compound; symmetry; system; theory; remark; result; measured
Sr2FeNbO6; P4/mmm; -; HSEsol; -; net magnetic moment μ 0.50 μB/atom; -
monoclinic TaVMoSi6; P2, #3; P = 1.5 GPa; PBEsol+SOC; -; DOS within ~0.2 eV of E_F 0.405 states/eV per atom; -
tetragonal HfWSe5; I4mm, #107; -; GGA-PBEsol; -; DOS within ~0.2 eV of E_F 0.577 states/eV per atom; -
trigonal Pt4CoAl3; P3m1, #156; -; LDA (VWN); -; calculated band gap 0.00 eV; -
monoclinic La8N4S3Se3; Pm, #6; (001) plane strained biaxially by -1.5%; GGA-PBEsol; -; volume 23.9 Å^3/atom; -
wolframite-type iron tungstate; -; -; GGA-PBE; -; "DOS within ~0.4 eV of E_F 0.453 states/eV per atom; spin polarization near the Fermi level -99.64 %; largest local spin magnetic moment μ_spin 3.495 μB"; ordered moment 4.75 μB (for Fe, 30 K, neutron powder diffraction)
alpha-cesium chloride; Pm-3m, #221; (110)-plane biaxial strain: +1.5%, cell clamped out of plane; PET-OMAD-S+D3(BJ) (machine-learned potential); -; "energy relative to the unstrained structure 2.198 meV/atom; avg. in-plane stress (+ = tension) 0.706 GPa"; -
trigonal NbMoN2; P-3m1, #164; -; MACE-MPA-0 (machine-learned potential); without LO-TO splitting; maximum zone-center phonon frequency (no LO-TO splitting) 575 1/cm; -
Fe2AsI; -; 2D slab, in-plane uniaxial ε = +1%, ⊥ shortest lattice translation; PET-OMat-S (machine-learned potential); -; "energy relative to the unstrained structure 0.311 meV/atom; 2D uniaxial stress σ (positive in tension) 0.308 N/m"; -
β-silicon nitride; -; +2.25% strain along the [0001] axis, no transverse cell relaxation; non-SCC DFTB (tight binding); without LO-TO splitting; maximum zone-center phonon frequency (no LO-TO splitting) 1086 1/cm; unstrained Si3N4 (P63/m): highest zone-centre phonon 1047 cm⁻¹ (Raman)
orthorhombic AgCd2CCl; Imma, #74; Cm atomic arrangement; PBE+D3(BJ); doubtful: it includes the strain energy of another functional's geometry; relative energy vs. P4mm ordering -9.518 meV/atom; -
cubic sodium bromide (NaBr); Pm-3m, #221; -; LDA; -; volume 23.1 Å^3/atom; NaBr (Fm-3m): volume 26.65 Å³/atom (305 K, diffraction)
NaAs; P4/mmm; -; GGA-PBE; -; "DOS within ~0.2 eV of E_F 0.318 states/eV per atom; Fermi velocity averaged over the Fermi surface 10.60 10⁵ m/s"; -
orthorhombic TaW; Cmmm, #65; -; PW91; -; volume 17.0 Å^3/atom; -
monoclinic WMo5; C2/m, #12; (100) plane strained biaxially by +2%; r²SCAN; -; "longest W–neighbour distance in the first coordination sphere 2.788 Å; ε_⊥ (normal to the (100) plane) -1.674 %"; -
Zn4SeTe3; I-42m; -; Stillinger-Weber (force field); -; "Hill shear modulus 25.82 GPa; E_Hill 68.37 GPa; elastic stiffness c11 91.59 GPa; elastic stiffness c12 51.20 GPa; elastic stiffness c13 51.16 GPa; elastic stiffness c33 91.95 GPa"; -